compound, symmetry, system, observed, theory, remark, volume per atom [Å3/atom]
Ga2ScAlO6, R3, "R3 ordering, 12% unlike pairs", -, DFT (PBEsol), -, 9.9
SnGe, I-4m2, +2% uniaxial strain along [110], -, DFT (LDA), -, 22.8
LaSbIn2O6, P-3m1, at p = 6 GPa, -, PET-OMAD-S (machine-learned potential), -, 14.6
Hg2SeTe, P3m1, -, -, DFT (PBE), -, 33.9
Sr2HfRuO6, I4/m, -, -, SCAN, doubtful, 12.8
alpha-hafnium nitride bromide, -, at p = 4 GPa, HfNBr (Pmmn) at ambient pressure: volume 21.12 Å³/atom (diffraction), PBE+D3(BJ), -, 19.2
body-centered cubic sodium, -, -, "volume 37.98 Å³/atom (78 K, diffraction)", optB88-vdW, -, 35.6
PdNiGe2, Pmn2_1, -2.4% uniaxial deformation along [010], -, DFT (PBEsol), -, 14.5
Ag3Ge, Pm-3m, -, -, MS2, -, 16.8
WMoS4, P-6m2, +2% uniaxial deformation along [11-20], -, optB88-vdW, -, 18.6
NaNbN2, R-3m, +2% uniaxial deformation along [1-100], -, MACE-MPA-0 (machine-learned potential), -, 12.5
InGaN2, P3m1, -, -, DFT (PBE), -, 13.9